{"formula": "silicon(IV) oxide", "sg": "No. 12", "case": "S_{O} (site 2 of 8), 1 in 24", "xc": "hybrid DFT (HSE06)", "a-axis length [angstrom]": 10.69, "lattice parameter b [angstrom]": 14.99, "lattice parameter c [angstrom]": 8.831, "mean dopant-site bond length (CN = 2) [angstrom]": 2.105, "atomic volume change ΔΩ/Ω0 [%]": 1.247}
{"formula": "Mg2NiAu4", "sg": "I4/mmm", "case": "Li substituting for Ni, 1 in 4", "xc": "DFT-PBEsol", "a-axis length [angstrom]": 5.501, "lattice parameter c [angstrom]": 7.959, "mean dopant-site bond length (CN = 12) [angstrom]": 2.799, "atomic volume change ΔΩ/Ω0 [%]": 1.040}
{"formula": "ScMnSi", "sg": "Pnma", "xc": "DFT (r2SCAN)", "a-axis length [angstrom]": 6.717, "lattice parameter b [angstrom]": 3.851, "lattice parameter c [angstrom]": 7.770, "theoretical density [g cm⁻³]": 4.230, "nearest-neighbor distance averaged over all atoms [angstrom]": 2.601, "mean bond length at the Si site for 9-fold coordination [angstrom]": 2.686, "lab value": "ScMnSi (Fe2P type, P-62m): density = 4.44 g/cm³ (X-ray density, X-ray diffraction)"}
{"formula": "Pt3TeS3Se2", "sg": "P3m1", "xc": "r2SCAN+D3(BJ)", "a-axis length [angstrom]": 3.698, "lattice parameter c [angstrom]": 15.26}
{"formula": "magnesium orthogermanate", "sg": "No. 227", "case": "Fe_{Mg}, 1 in 16", "xc": "hybrid DFT (HSE06)", "a-axis length [angstrom]": 8.259, "mean dopant-site bond length (CN = 6) [angstrom]": 2.103, "atomic volume change ΔΩ/Ω0 [%]": 0.419}
{"formula": "TiZr2HfSe8", "sg": "No. 156", "case": "Sc_{Zr} (site 1 of 2), 1 in 8", "xc": "r2SCAN+D3(BJ)", "a-axis length [angstrom]": 3.723, "lattice parameter c [angstrom]": 24.28, "mean dopant-site bond length (CN = 6) [angstrom]": 2.673, "atomic volume change ΔΩ/Ω0 [%]": -1.095}
{"formula": "monoclinic gallium monotelluride", "xc": "r2SCAN+D3(BJ)", "a-axis length [angstrom]": 17.58, "lattice parameter b [angstrom]": 4.086, "lattice parameter c [angstrom]": 10.54, "theoretical density [g cm⁻³]": 5.385, "nearest-neighbor distance averaged over all atoms [angstrom]": 2.539, "angle between the a and c axes of the conventional cell [degrees]": 105.3, "lab value": "a = 17.404, b = 4.077, c = 10.456 Å (on the paper's own axes), density = 5.44 g/cm³ (monoclinic)"}
{"formula": "SnGaMg6", "sg": "No. 123", "case": "As_{Sn}, 1 in 8", "xc": "DFT (r2SCAN)", "a-axis length [angstrom]": 4.371, "lattice parameter c [angstrom]": 8.782, "mean dopant-site bond length (CN = 12) [angstrom]": 3.113, "atomic volume change ΔΩ/Ω0 [%]": -0.740}